crystal, space group, method, result, expt.
Ba2BiO3I, "P21, no. 4", HSE06 hybrid DFT, theoretical least direct gap 4.82 eV, -
LiAuO, "I4/mmm, no. 139", HSE06 hybrid DFT, theoretical least direct gap 2.56 eV, -
Lu2O2Se, P-3m1, DFT (PBE), theoretical least direct gap 2.13 eV, -
Na2SiSe3, P-1, HSE06 hybrid DFT, theoretical least direct gap 3.19 eV, -
lithium metaphosphate (LiPO3), "Pbcm, no. 57", HSE06 hybrid DFT, theoretical least direct gap 8.03 eV, -
LiClO4, I41/amd, HSE06 hybrid DFT, theoretical least direct gap 7.71 eV, -
lutetium oxysulphide (Lu2O2S), "Pnma, no. 62", HSE06 hybrid DFT, theoretical least direct gap 3.90 eV, "Lu2O2S (P-3m1): band gap 4.48 eV (powder, diffuse reflectance)"
Fe2Sn3S6, "P31m, no. 157", HSE06 hybrid DFT, theoretical least direct gap 1.66 eV, -
AgZrF6, "P-1, no. 2", HSE06 hybrid DFT, theoretical least direct gap 2.96 eV, -
Cs2K2Au2O, "I4/mmm, no. 139", HSE06 hybrid DFT, theoretical least direct gap 1.85 eV, -
Ba2BiScO6, Fm-3m, DFT (PBE), theoretical least direct gap 1.66 eV, -
NaPdF3, Pnma, HSE06 hybrid DFT, theoretical least direct gap 3.84 eV; density 4.62 g/cm³; energy above competing phases 23 meV/atom, -
Tl2WO4, P-3m1, HSE06 hybrid DFT, theoretical least direct gap 4.64 eV; density 7.37 g/cm³; energy above competing phases 8 meV/atom, Tl2WO4 (hexagonal): density 7.854 g/cm³
EuH2, Pnma, r2SCAN+rVV10, theoretical least direct gap 0.41 eV, band gap 1.85 eV (optical absorption)
Tl2TcI6, "Fm-3m, no. 225", HSE06 hybrid DFT, theoretical least direct gap 1.46 eV, -
BaReO3N, P-1, HSE06 hybrid DFT, theoretical least direct gap 4.60 eV; theoretical band gap with spin-orbit coupling 4.53 eV; density 6.20 g/cm³, -